DFT results

r2SCAN predicts that AgIn₂AsTe₂ [I-4m2, No. 119] has an ε∞ (r2SCAN) of 12.26. r²SCAN+rVV10 gives Cu₂CdGeTeS₃ [Cm, No. 8] a net magnetization of 0.0 μB/atom. Measurements on Li3AsO4 (Pmn21) find a formation enthalpy of -1702.4 kJ/mol, or -2.2055 eV/atom (298 K). r²SCANh gives beta-trilithium arsenate a heat of formation of -2.1 eV/atom. anisotropic Eliashberg theory in r²SCAN gives Y₂NiGaGe₅ [Amm2, No. 38] an anisotropic Eliashberg Tc with the r2SCAN functional (incl. SOC correction, if any) of 2.7 K. HSE06 gives MgZnS₂ [Pna2₁, No. 33] a calculated direct band gap of 4.09 eV. r2SCAN gives SrSb [P-62m, No. 189] a shear elastic modulus of 20 GPa and a Young's modulus (Y) of 51 GPa. Ziman's formula (on r²SCAN's electron-phonon coupling, with PBEsol's spin-orbit correction) gives Y₃ThAs₄ [Cmmm, No. 65] a (1/ρ)(dρ/dT) of the phonon-limited resistivity at 300 K in r2SCAN with any SOC correction of 0.365 % per K. r2SCAN gives the (011) Ta₆Mo₅Co surface [Immm, No. 71] a γ_surf of 3.2 J m-2. r2SCAN gives Sc₂Pd₂Tl [Cmmm, No. 65] an atomic volume of 20 Å³/atom. Boltzmann equation in r²SCAN+rVV10 predicts that CdIn₂SnAs₄ [I-42m, No. 121] has a fraction of the phonon thermal conductivity carried by interband tunneling at 300 K (r2SCAN BTE) of 1.02 % and an average phonon linewidth-to-frequency ratio at 300 K from the Boltzmann transport equation with r2SCAN of 1.06 %. HSE06 predicts that K₂BeO₂ [P2₁/c, No. 14] has a calculated bandgap energy of 4.7 eV. Eliashberg theory (on r²SCAN's linear response, with PBEsol's spin-orbit correction) predicts that La3SnN [Pm-3m] has a r2SCAN superconducting coherence length in the clean limit, including any spin-orbit correction of 237 nm, an electron–phonon coupling constant times mean square phonon energy (r2SCAN, including any spin–orbit correction) of 171 meV² and a logarithmic average phonon frequency ω_log of 11.4 meV. Experiment gives MnCr2S4 (Fd-3m) a volume of 18.45 Å³/atom (diffraction). r2SCAN predicts that spinel MnCr2S4 [Fd-3m] has an atomic volume of 18 Å³/atom. a thermal average over PBEsol's bands (fitted to HSE06's) predicts that ScAlN₂ [Pmc2₁, No. 26] has an electron conductivity mass m*c from the HSE06 band structure of 0.803 mₑ. HSE06 predicts that Ti₃Sn₂O₁₀ [Cmm2, No. 35] has a calculated direct band gap of 3.42 eV. r2SCAN predicts that the (201) C₄N₆ surface [Cmce, No. 64] has a γ_surf of 0.1 J m-2. r2SCAN gives Ba₈Bi₁₀O₂₇ [R-3, No. 148] a heat of formation of -1.8 eV/atom. r2SCAN gives Ho2CdTe4 [Fd-3m] a κph,a (300 K, r2SCAN BTE) of 2.33 W m⁻¹ K⁻¹, a b-axis lattice thermal conductivity at 300 K from the Boltzmann transport equation with r2SCAN of 2.33 W m⁻¹ K⁻¹, a c-axis κ_lat at 300 K from first-principles Boltzmann transport (r²SCAN) of 2.33 W m⁻¹ K⁻¹, a phonon mean free path at 50% cumulative lattice thermal conductivity at 300 K (BTE, r2SCAN) of 108.9 nm, a κL (avg., isotopically pure, 300 K, r2SCAN-BTE) of 2.34 W m⁻¹ K⁻¹ and a four-phonon scattering fraction for heat-carrying modes at 300 K from the Boltzmann transport equation with r2SCAN of 12.5 %. phonons at Γ and the response to a field (r²SCAN+U) gives majindeite (Mg₂Mo₃O₈) a static dielectric constant εs (AMSET input) of 11.3 and a ħω_po of 73 meV. r2SCAN predicts that OsAl₃ [P4₂/mnm, No. 136] has a volumetric mass density of 6.40 g/cm³, an energy relative to competing phases of 64 meV/atom and a cohesive energy of 5.18 eV/atom. r2SCAN gives Li₇TaO₆ [P1, No. 1] (temperature: 300) a c-axis κ_lat at 300 K from first-principles Boltzmann transport (r²SCAN) of 3.42 W m⁻¹ K⁻¹. r2SCAN gives the (130) Ta₃SiC surface [Cmcm, No. 63] a γ_surf of 1.9 J m-2. r²SCAN, with independent particles gives HfGaGe [Cmcm, No. 63] an optical constant k of the film at 193 nm of 2.72, a film refractive index at 193 nm of 1.47 and a thickness for OD 3 at 193 nm of 40 nm. r²SCAN+rVV10 gives LaNdSe₃ [Pnma, No. 62] a heat of formation of -2.3 eV/atom. r²SCAN+rVV10 predicts that the (111) PbGeTe₂ surface [Pm, No. 6] has a γ_surf of 0.4 J m-2. r2SCAN predicts that BiScO3 [C2/c] has a κL along the highest-κ direction at 300 K (r2SCAN, BTE) of 2.90 W m⁻¹ K⁻¹. PBE0 predicts that RaSrDy₄O₈ [Pmc2₁, No. 26] (remark: without LO-TO splitting) has a highest phonon wavenumber at q = 0 (without LO–TO splitting) of 626 cm⁻¹. perturbation theory (r²SCAN) gives SnGe₄Te₄Se [R3m, No. 160] a clamped-ion permittivity ε∞ used for AMSET transport calculations of 34.1. PBEsol gives HfZnAl [Imma, No. 74] a bulk modulus B of 126 GPa. Boltzmann equation in r²SCAN+rVV10 gives NaSb₃O₄Br₂ [Amm2, No. 38] a fraction of the phonon thermal conductivity carried by interband tunneling at 300 K (r2SCAN BTE) of 11.39 %, a ratio of largest to smallest principal lattice thermal conductivity at 300 K from the phonon Boltzmann equation at the r²SCAN level of 2.73, a smallest eigenvalue of the κL tensor at 300 K (r2SCAN-BTE) of 1.32 W m⁻¹ K⁻¹, an average phonon linewidth-to-frequency ratio at 300 K from the Boltzmann transport equation with r2SCAN of 4.51 % and an average κL at 300 K (BTE, r2SCAN) of 2.79 W m⁻¹ K⁻¹. AMSET without the carriers' screening of phonons (r²SCAN's bands fitted to HSE06's, with spin-orbit coupling) predicts that Pb2Te3 [C2/c] has a p-type Seebeck coefficient S (10¹⁹ cm⁻³, 600 K, AMSET) of 382 μV/K, a polar optical phonon scattering rate of holes in the pure crystal at 600 K of 127.2 per ps and a ratio of POP to total scattering rate for holes in the pristine crystal at T = 600 K of 93 %. Boltzmann equation in the hybrid HSE06 predicts that Rb2NaCrF6 [Fm-3m] has a proportion of lattice thermal conductivity due to interband phonon tunnelling at 300 K (Boltzmann transport, HSE06) of 9.52 % and a phonon ⟨Γ/ω⟩ at 300 K (HSE06, BTE) of 4.58 %.